Simulation summary

[DFT-PBE] AlB2-type hafnium diboride (space group P6/mmm, hexagonal): ΔEf = -1.01 eV per atom [expt.: formation enthalpy = -335.98 kJ/mol (AlB2 type, 298 K)]
[revPBE] orthorhombic SmBiW2O9 (samarium bismuth tungsten oxide) (space group Pnma, orthorhombic): ΔEf = -2.18 eV per atom
[MS2] orthorhombic antimony sulfide: ΔEf = -0.29 eV per atom [expt.: formation enthalpy = -141.8 kJ/mol (298 K)]
[r²SCAN+D4] trigonal RbFeMo2O8 (rubidium iron molybdate) (space group P-3m1, trigonal): ΔEf = -2.09 eV per atom
[AM05] monoclinic K2AgIn3Se6 (potassium silver indium selenide) (space group C2/c, monoclinic): ΔEf = -0.73 eV per atom
[B3LYP] cubic Y3Fe5O12 (YIG) (space group Ia-3d, cubic): ΔEf = -2.65 eV per atom [expt.: formation enthalpy = -4980 kJ/mol (cubic garnet, powder, 298 K, oxide melt drop solution calorimetry)]
[PET-OMat (a learned potential that was trained on PBE), at its own relaxed structure and not DFT's] tetragonal IrO2 (iridium dioxide) (space group P42/mnm, tetragonal): ΔEf = -0.78 eV per atom [expt.: formation enthalpy = -242 kJ/mol]
[LAK] B2 thallium(I) chloride: ΔEf = -1.37 eV per atom [expt.: formation enthalpy = -204.1 kJ/mol (298 K)]
[DFT-r2SCAN] Pr3Ga3Ge2O10S3 (space group P-62c): ΔEf = -2.34 eV per atom
[PBE0] rutile germania (space group P42/mnm, tetragonal): ΔEf = -1.70 eV per atom [expt.: formation enthalpy = -580 kJ/mol (α, tetragonal)]
[r²SCAN+D3] BaSO4 (space group Pnma): ΔEf = -2.50 eV per atom [expt.: formation enthalpy = -1473.2 kJ/mol (298 K)]
[r²SCAN, corrected for spin-orbit coupling] orthorhombic BiO(IO3) (bismuth oxide iodate) (space group Pca21, orthorhombic): ΔEf = -0.69 eV per atom